First-principles data

LaBiGeO6 (space group P312, no. 149); r2SCAN; average volume per atom: 13.9 Å³ per atom
Li3Ga2C3 (space group P-3m1); r2SCAN+rVV10; average volume per atom: 12.5 Å³ per atom
Ni2Zn3Ge (space group Fd-3m); r2SCAN; average volume per atom: 13.0 Å³ per atom
ScHf6N9 (space group P-31m); r2SCAN; average volume per atom: 13.2 Å³ per atom
YScO3 (space group P6_3cm, no. 185); r2SCAN; average volume per atom: 13.4 Å³ per atom
Li11Nb3WO15(O2) (space group Cm); HSE06; average volume per atom: 9.6 Å³ per atom
Cd3Zn6Al2S11 (space group P31m, no. 157); r2SCAN+rVV10; average volume per atom: 21.0 Å³ per atom
Zr4PtC3 (space group P63/mmc); r2SCAN; average volume per atom: 14.7 Å³ per atom
KZr2NiIr3PdAl2SbAs (space group R3m); r2SCAN; average volume per atom: 18.9 Å³ per atom
GaB6 (space group C2/m, no. 12); r2SCAN; average volume per atom: 8.9 Å³ per atom
SrC2-II (space group C2/c, no. 15); r2SCAN; average volume per atom: 19.3 Å³ per atom [experiment: volume 19.25 Å³/atom (diffraction)]
PtGe (space group P213); r2SCAN; average volume per atom: 16.5 Å³ per atom [experiment: PtGe (Pnma): volume 16.14 Å³/atom (diffraction)]
RhGe (space group P2_1/c, no. 14); r2SCAN; average volume per atom: 15.1 Å³ per atom [experiment: RhGe (Pnma): volume 15.01 Å³/atom (diffraction)]
Na7Cu3HgP4 (space group P1, no. 1); r2SCAN; average volume per atom: 21.5 Å³ per atom
Sm4Re3Al5 (space group Amm2); r2SCAN; average volume per atom: 20.0 Å³ per atom
SrAl2ThO6 (space group Cmcm); r2SCAN; average volume per atom: 10.8 Å³ per atom
Bi4(TeO3)4ICl3 (space group P1); HSE06; average volume per atom: 21.0 Å³ per atom
Na4Ag2FeCl8 (space group I4/mmm, no. 139); r2SCAN+rVV10; average volume per atom: 22.2 Å³ per atom
InGaTiO5 (space group P2_1/c, no. 14); r2SCAN+rVV10; average volume per atom: 11.0 Å³ per atom
MgGa2SnN4 (space group Pc, no. 7); HSE06; average volume per atom: 12.5 Å³ per atom
Co8Ir15Zn9 (space group P-6m2, no. 187); r2SCAN; average volume per atom: 13.3 Å³ per atom
Ag5Al3Se6I2 (space group I-43m, no. 217); r2SCAN+rVV10; average volume per atom: 26.1 Å³ per atom
In2Ga3AlAs6 (space group P1, no. 1); r2SCAN+rVV10; average volume per atom: 24.3 Å³ per atom
NiCr3Ru4(BO3)8 (space group R-3, no. 148); r2SCAN+U; average volume per atom: 9.0 Å³ per atom